Calculated properties

formula	symmetry	system	theory	result	experimental value
ScGaO$_{3}$	R3	-	HSE06 hybrid DFT	unit-cell edge length a 5.144 Å; lattice parameter c 14.75 Å	-
monocalcium aluminate	P2$_{1}$/m	Ni$_{Ca}$ center, 1-in-4 replacement	HSE06 hybrid DFT	unit-cell edge length a 5.563 Å; b-axis length 3.757 Å; lattice parameter c 7.003 Å; relative change in mean atomic volume -0.928 %	-
chalcopyrite copper indium telluride	-	Ni$_{In}$ center, 1-in-8 replacement	r2SCAN meta-GGA	unit-cell edge length a 6.179 Å; lattice parameter c 12.35 Å; mean dopant-site bond length (CN = 4) 2.547 Å; relative change in mean atomic volume -2.829 %	-
Sc$_{4}$InBiN$_{2}$	P$\bar{6}$m2	-	r2SCAN meta-GGA	unit-cell edge length a 3.329 Å; lattice parameter c 14.54 Å; mass per unit volume 6.327 g/cm³; mean nearest-neighbour (NN) spacing 2.463 Å; shortest interatomic contact 2.227 Å	-
lithium hexatitanate	C2/m	Sn$_{Ti}$ center (site 2 of 3), 1-in-12 replacement	r2SCAN meta-GGA	unit-cell edge length a 15.42 Å; b-axis length 3.759 Å; lattice parameter c 9.213 Å; mean dopant-site bond length (CN = 6) 2.064 Å; relative change in mean atomic volume 1.292 %	-
CaFeOSe	Pnma	-	r2SCAN meta-GGA	unit-cell edge length a 5.897 Å; b-axis length 3.910 Å; lattice parameter c 13.04 Å	a = 5.918, b = 3.88, c = 13.193 Å (orthorhombic layered, corner-shared FeSe2O2 tetrahedra, single crystal, 300 K, Pnma setting, single-crystal XRD, on the paper's own axes)
Rb$_{3}$PoH	R$\bar{3}$m	-	r2SCAN meta-GGA	unit-cell edge length a 8.042 Å; lattice parameter c 9.851 Å	-
CuPN$_{2}$	I$\bar{4}$2d	Ru$_{Cu}$ center, 25% Ru doping	r2SCAN meta-GGA	unit-cell edge length a 4.555 Å; lattice parameter c 7.564 Å; mean dopant-site bond length (CN = 4) 2.204 Å; relative change in mean atomic volume 2.468 %	-